With revPBE+D3(BJ), we obtain for ordered K<sub>0.5</sub>Rb<sub>0.5</sub>AlGeO<sub>4</sub> in P3, no. 143 a cell volume per atom of 16 Å³/atom.
With DFT (PBE), we obtain for CdSnTe<sub>3</sub> in R3m, no. 160 a cell volume per atom of 31 Å³/atom.
Calculations on Ti3CN2 in I4/mmm with DFT (PBEsol) yield a cell volume per atom of 9 Å³/atom.
Calculations on Hf<sub>3</sub>Ru<sub>3</sub>BiAsP in P-6, no. 174 with DFT (PBEsol) yield a cell volume per atom of 17 Å³/atom.
With SevenNet-l3i5 (machine-learned potential), we obtain for face-centered cubic silver a cell volume per atom of 18 Å³/atom. As measured, it has a volume of 16.87 Å³/atom (diffraction).
With SevenNet-l3i5 (machine-learned potential), we obtain for TiSiC<sub>2</sub> in P3m1, no. 156 a cell volume per atom of 12 Å³/atom.
With SevenNet-l3i5 (machine-learned potential), we obtain for HfGeZrTiO<sub>8</sub> in P2, no. 3 a cell volume per atom of 13 Å³/atom.
With PET-MAD-S 1.6+D3(BJ) (machine-learned potential), we obtain for In2GaSbAs2 in P3m1 a cell volume per atom of 28 Å³/atom.
With Stillinger-Weber (force field), we obtain for ordered Cd<sub>0.5</sub>Hg<sub>0.5</sub>S<sub>0.5</sub>Se<sub>0.5</sub> in R3m, no. 160 a cell volume per atom of 26 Å³/atom.
With DFT (r2SCAN), we obtain for sodium iodide in Fm-3m, no. 225 a cell volume per atom of 34 Å³/atom. In experiments on it, the volume is 33.90 Å³/atom (diffraction).
With PET-OMat-S (machine-learned potential), we obtain for CoNi<sub>2</sub>Si<sub>6</sub> in P-3m1, no. 164 a cell volume per atom of 13 Å³/atom.
With DFT (PBE), we obtain for Ga3AlAs4 in Cm a cell volume per atom of 24 Å³/atom.
With MACE-MPA-0 (machine-learned potential), we obtain for scandium oxide in R-3c, no. 167 a cell volume per atom of 12 Å³/atom. Experiment gives Sc2O3 (Ia-3) a volume of 11.92 Å³/atom (diffraction).
Calculations on normal spinel magnesium gallate with SevenNet-l3i5 (machine-learned potential) yield a cell volume per atom of 11 Å³/atom.
With DFT (PBEsol), we obtain for TaV<sub>3</sub>Nb<sub>2</sub>N<sub>6</sub> in P-6, no. 174 a cell volume per atom of 10 Å³/atom.
With PBE+D3(BJ), we obtain for zinc-blende GaP in F-43m a cell volume per atom of 21 Å³/atom. As measured, GaP (F-43m) has a volume of 20.24 Å³/atom (diffraction).